Calculated properties

filled skutterudite Fe$_4$CeP$_{12}$ by r²SCAN, Reuss's bound at 300 K → B$_0$ 163 GPa [measured: bulk modulus 162 GPa (filled skutterudite, high-pressure X-ray diffraction)]
HgTe in F-43m by rVV10 → formation energy per atom -0.1 eV/atom [measured: formation enthalpy -0.176 eV/atom (298 K)]
type-I clathrate Au$_3$Ba$_4$Ge$_{20}$ by r2SCAN → a-axis length 10.838 angstrom [measured: a = 10.797 Å (clathrate type I, 298 K)]
Ba2YInSe5 in Cmc21 by B3LYP → formation energy per atom -1.9 eV/atom
copper zinc germanium selenide in I-4, no. 82 by SCAN → formation energy per atom -0.4 eV/atom
antiperovskite Ni$_3$MgC by BEEF-vdW → formation energy per atom -0.1 eV/atom
potassium tetrasilicate in P6$_3$/m, no. 176 by HSEsol → formation energy per atom -2.8 eV/atom [measured: K2Si4O9 (β): formation enthalpy -4330.4 kJ/mol (298 K)]
wurtz-stannite CdCu$_2$SiS$_4$ by MS2 → a-axis length 7.609 angstrom, lattice constant b 6.423 angstrom, length of lattice vector c 6.236 angstrom [measured: a = 7.609, b = 6.481, c = 6.249 Å (single crystal, 296 K, single-crystal XRD, on the paper's own axes)]